Calculated properties

| Formula | Symmetry | Case | expt. | Method | Remark | Result |
|---|---|---|---|---|---|---|
| MnGa2SO3 | P1 | - | - | GGA-PBEsol | not the ground state; doubtful: two programs disagree under PBEsol | max. atomic spin moment ms 4.037 μ_B |
| CaMoAsO6 | P312 | - | - | HSE06 | - | max. atomic spin moment ms 0.605 μ_B |
| SrZnO2 | R-3m | +1.2% biaxial strain in the (0001) plane | - | PBEsol+D3(BJ) | - | ΔE vs. the undeformed cell 1.330 meV atom⁻¹; average in-plane stress (tensile positive) 1.107 GPa |
| InCuTi2 | P4/mmm | - | - | PET-OMat-S (machine-learned potential) | - | V/N 16.8 Å3/atom |
| NiSiO3 | R3c | - | - | PET-OMat-S (machine-learned potential) | - | lowest ω_opt(Γ) (< 0 if imaginary) 209.2 cm^-1 |
| PtPd2Cs2Se4 | Fmmm | +1.5% biaxial strain parallel to (010) | - | r²SCAN | - | V/N 30.2 Å3/atom |
| 2H-SiC | - | -0.5% [11-20] uniaxial strain | unstrained SiC (P63mc): volume = 10.34 Å³/atom (diffraction) | PET-MAD-S 1.6 (machine-learned potential) | - | V/N 10.3 Å3/atom |
| Mo2NbTiO6 | R3 | - | - | r²SCAN | - | net spin moment 0.30 μB per atom |
| In4Al2PBi5 | P3m1 | - | - | PET-OMAD-S (machine-learned potential) | - | V/N 33.6 Å3/atom |
| BiSb3Nb4O16 | P1 | - | - | HSE06 | doubtful: the cell isn't fully relaxed | calculated VBM–CBM gap 3.59 eV |
| Al3Co2Ir | Cmmm | - | - | GGA-PBEsol | - | isotropic aggregate VP 6.438 km/s; transverse sound velocity vt of the polycrystalline aggregate 3.677 km/s; θD^el 530.6 K |
| AgPdRhZr | Pmmm | - | - | HSE06 | without LO-TO splitting | ω_max(Γ) 216 cm^-1 |
| InZnY2 | P4/mmm | -2.4% [001] uniaxial strain | - | HISS | without LO-TO splitting | ω_max(Γ) 170 cm^-1 |
| AlTe | R-3m | - | - | PET-OMat-S+D3(BJ) (machine-learned potential) | - | κl,avg (300 K) 6.313 W/(m K); lattice thermal conductivity perpendicular to the c axis at 300 K 9.062 W/(m K); κph ∥ c at 300 K 0.815 W/(m K); directionally averaged lattice thermal conductivity at 300 K without isotope scattering 6.557 W/(m K) |
| Al2Mo | Pmmn | - | Al2Mo (phase not stated): resistivity = 241 μΩ cm (293 K) | GGA-PBEsol | - | phonon-limited basal-plane resistivity at 300 K 8.591 μΩ·cm; phonon contribution to the c-axis resistivity at 300 K 79.83 μΩ·cm; electron-phonon coupling constant λ 0.332; electron MFP at 300 K 11.19 nm |
| 1T-PdSe2 | P-3m1 | - | PdSe2 (Pbca): volume = 21.20 Å³/atom (diffraction) | LDA | - | V/N 18.7 Å3/atom |
| Y2ZnGa3Al4 | P-4m2 | - | - | PET-OMAD-S (machine-learned potential) | without LO-TO splitting | ω_max(Γ) 367 cm^-1 |
| CsRb3Sr2Ca2As4 | Fmm2 | at 0.5 GPa | - | PET-OMat-S (machine-learned potential) | - | V/N 37.7 Å3/atom |
| IrSrO3 | Imma | - | IrSrO3 (Pnma): band gap = 0 eV (a metal, no gap) | r²SCAN | - | calculated VBM–CBM gap 0.00 eV |
| PbO2 | I41/amd | -3% biaxial strain parallel to (100) | unstrained PbO2 (plattnerite, P42/mnm): density = 9.64 g/cm³ | r²SCAN | - | unit-cell parameter c 10.43 Å; ρ 8.596 g/cc; avg. NN distance rNN 2.117 Å; smallest first-neighbour distance of lead 2.114 Å; longest center-to-vertex distance in the Pb coordination polyhedron 2.199 Å; εzz (z normal to the (100) plane) 2.258 % |
| AlGa4As4N | P1 | - | - | HSE06 | - | calculated VBM–CBM gap 1.44 eV |
| NiPtSi | P3m1 | +1.2% [1-100] uniaxial strain | - | GGA-PBEsol | - | electron-phonon coupling constant λ 0.259; electron MFP at 300 K 10.80 nm |
| Tl2CuAgSe4 | I-42m | - | - | LDA | - | V/N 26.2 Å3/atom |
| Cu3In | P-6m2 | - | - | r2SCAN+SOC | doubtful | density of states within about 0.2 eV of the Fermi energy 0.249 states/eV per atom |
| Zn2K3RbSe4 | Cm | - | - | r2SCAN0+SOC | - | V/N 30.0 Å3/atom |
| YLaO3 | R-3 | - | - | HSE06 | - | calculated minimum direct band gap 5.873 eV |
| ordered InP0.2Sb0.8 | R3m | - | - | rMS-RPBEl | doubtful: it includes the strain energy of another functional's geometry | formation energy per atom -0.10 eV atom⁻¹ |
| Ga2LuGe2 | I4/mmm | - | - | GGA-PBEsol | - | lowest ω_opt(Γ) (< 0 if imaginary) -37.33 cm^-1 |
| Ca2N2H | C2/c | - | - | GGA-PBEsol | - | V/N 14.4 Å3/atom |
| AlPd2Y | P63/mmc | - | - | rMS-RPBEl | - | density of states within about 0.2 eV of the Fermi energy 0.571 states/eV per atom |
| AlGa5P4As2 | Pmm2 | - | - | PBE0 | - | calculated VBM–CBM gap 2.62 eV |
| Zn3HgS2Se2 | Amm2 | - | - | GW (G₀W₀@r2SCAN) | - | calculated VBM–CBM gap 1.59 eV |